Computed values

Within HSE06@PBE, SrSiS2F2 [Pmn21] is found to have a theoretical min. direct gap of 3.869 eV.
α-LiFeO2-type LiInO<sub>2</sub> (under biaxial strain of +1.5% in the (001) plane) was studied in HSE06@PBE, where its theoretical min. direct gap equals 3.987 eV.
Within GW (G₀W₀@PBE), MgZnF4 [Cmmm] (+4.5% shear strain between [010] and [001]) is found to have a theoretical min. direct gap of 8.837 eV.
Mg<sub>5</sub>ZnO<sub>6</sub> [P2/m, no. 10] ([001], [100] shear strain component = +0.75%) was studied in HSE06 hybrid DFT, where its theoretical min. direct gap equals 5.372 eV.
Within r2SCAN meta-GGA, LiScS<sub>2</sub> [P3m1, no. 156] (under biaxial strain of +1.5% in the (0001) plane) is found to have a theoretical min. direct gap of 1.926 eV.
Within PBE+D3(BJ), Si<sub>2</sub>CO<sub>2</sub> [I-4m2, no. 119] is found to have a theoretical min. direct gap of 2.773 eV.
Within RPBE, NaLaTi<sub>2</sub>O<sub>6</sub> [P4/mmm, no. 123] (+2% biaxial strain parallel to (110), zero out-of-plane strain) is found to have a theoretical min. direct gap of 2.106 eV.
Ge<sub>4</sub>SSe<sub>3</sub> [Pm, no. 6] was studied in DFT-LDA, where its theoretical min. direct gap equals 0.821 eV.
Within SCAN, HfO<sub>2</sub> [P4<sub>2</sub>/nmc, no. 137] (under uniaxial strain of +0.8% in the [100] direction) is found to have a theoretical min. direct gap of 5.181 eV. Experiment gives unstrained HfO2 (phase not stated) a smallest direct gap of 5.9 eV.
Within PBE+D3(BJ), a 2D sheet of CaZnCl<sub>4</sub> (lattice parameters set to CaCdCl<sub>4</sub> values) is found to have a theoretical min. direct gap of 4.104 eV.
Mo<sub>4</sub>SSe<sub>7</sub> [P3m1, no. 156] was studied in HSE06@PBE, where its theoretical min. direct gap equals 1.518 eV.
Within GW (G₀W₀@PBEsol), rock-salt CsF [Fm-3m, no. 225] is found to have a theoretical min. direct gap of 8.623 eV.
Within HSEsol, Cu<sub>2</sub>O [Pn-3m, no. 224] (under biaxial strain of +2.4% in the (001) plane) is found to have a theoretical min. direct gap of 1.879 eV. Experiment gives unstrained Cu2O (cuprite, Pn-3m) a band gap of 2.17 eV.
Within GGA-PBE, SrCdOTe [Cmcm, no. 63] (lattice parameters set to SrZnOTe values) (remark: doubtful: the gap is so narrow that the bands may be crossed or inverted) is found to have a theoretical min. direct gap of 0.093 eV.
Ba<sub>2</sub>ZnAs<sub>2</sub> [Ibam, no. 72] was studied in HSE06@PBE, where its theoretical min. direct gap equals 1.317 eV.
Within r²SCAN+D3(BJ), In<sub>3</sub>AlP<sub>4</sub> [Cm, no. 8] is found to have a theoretical min. direct gap of 1.636 eV. Measurements on In3AlP4 (alloy, P63mc) find a band gap of 2.05 eV (nanostructure, 300 K, cathodoluminescence).
Within r²SCAN+rVV10, macedonite (PbTiO<sub>3</sub>) is found to have a theoretical min. direct gap of 2.378 eV.
alpha-InI<sub>3</sub>O<sub>9</sub> was studied in r2SCAN meta-GGA, where its theoretical min. direct gap equals 4.088 eV.
Within HSEsol, BaSrTiPbO<sub>6</sub> [Pmm2, no. 25] (under biaxial strain of +1.6% in the (001) plane) is found to have a theoretical min. direct gap of 2.871 eV.
Within r2SCAN meta-GGA, ferroelectric orthorhombic ZrO<sub>2</sub> (uniaxially strained by +2.4% along [100], zero transverse strain) is found to have a theoretical min. direct gap of 4.498 eV. When unstrained ZrO2 (monoclinic, P21/c) is measured, the smallest direct gap is 5.3 eV (electron energy loss spectroscopy).
TaNbO<sub>5</sub> [I4mm, no. 107] was studied in r2SCAN meta-GGA, where its theoretical min. direct gap equals 1.702 eV.
zinc-blende MnN [F-43m, no. 216] (under biaxial strain of +1% in the (110) plane) was studied in r2SCAN meta-GGA, where its theoretical min. direct gap equals 0.462 eV.
MgAl<sub>2</sub>S<sub>2</sub>Se<sub>2</sub> [R-3m, no. 166] (under biaxial strain of -0.8% in the (0001) plane) was studied in SCAN, where its theoretical min. direct gap equals 3.051 eV.
Within HSE06@PBE, Ga<sub>6</sub>InAlN<sub>8</sub> [P-42m, no. 111] (+1% biaxial strain parallel to (001), zero out-of-plane strain) is found to have a theoretical min. direct gap of 2.649 eV.